Computed values

## ZnSiN2 in P-6m2, No. 187
r2SCAN+D3(BJ) results
atomic volume: 11.4 Å3/atom

## CoPdSi2 in P21
DFT (PBEsol) results
formation energy from the elements: -0.52 eV per atom

## RbBaP in F-43m, No. 216
hybrid DFT (HSE06) results
strong-absorption edge at α = 10 × 10⁴ cm⁻¹: 2.579 eV
reflectance R at λ = 589 nm: 22.32 %
n(589 nm): 2.790
optical extinction coefficient at a wavelength of 589 nm: 0.068
n(193 nm): 1.063
optical extinction coefficient at a wavelength of 193 nm: 0.946

## Mg2Ag3Cd3 in P-6m2, +1.6% uniaxial strain along [1-100]
r2SCAN+rVV10 results
density of states within about 0.2 eV of the Fermi energy: 0.299 states/eV per atom

## InGaMgSe4 in R3m, No. 160
DFT (PBEsol) results
atomic volume: 25.3 Å3/atom

## Ag2Cu3CoSn2 in Pm, No. 6, P = 2 GPa
DFT (PBEsol) results
atomic volume: 14.8 Å3/atom

## GeSe2 in I-42d, +1.6% biaxial strain in the (001) plane
DFT (PBEsol) results
hole effective mass mh* harmonically averaged over directions: 0.401 m_0
energy relative to the unstrained structure: 0.130 meV atom⁻¹
mean in-plane stress (negative in compression): 0.160 GPa

## beta-SrGeP2O8, biaxially strained by +1.2% in the (001) plane
HSE06+BSE results
electron–hole binding energy of the lowest direct excitonic state: 1.268 eV
reflectance R at λ = 589 nm: 7.468 %
n(589 nm): 1.752

## PdIn2Br4Cl2 in I4/mmm, No. 139, uniaxially strained by -0.5% along [001]
r2SCAN-L results
computed band gap: 0.00 eV

## CaMg2NiSe4 in Fmmm, No. 69
MACE-MPA-0 (machine-learned potential) results
bulk modulus K: 59 GPa

## C14H10Br4FeS9 in P-1, No. 2, P = 4 GPa
PET-OMat-S+D3(BJ) (machine-learned potential) results
atomic volume: 12.9 Å3/atom
lab value: C14H10Br4FeS9 (P-1) at ambient pressure: volume 16.32 Å³/atom (296 K, diffraction)

## cubic ZrO2 in Fm-3m, No. 225
DFT (PBEsol) results
Poisson's ratio (Voigt–Reuss–Hill average): 0.311
longitudinal sound velocity vl (polycrystalline): 7.989 km s⁻¹
S-wave velocity of the polycrystalline material: 4.188 km s⁻¹
Debye temperature from elastic constants: 630.0 K
lab value: Poisson's ratio 0.31 (cubic, 298 K); ZrO2 (phase not stated): longitudinal speed of sound 7020 m/s (ceramic, sample density 5.70 g/cm3), transverse speed of sound 3660 m/s (ceramic, sample density 5.70 g/cm3)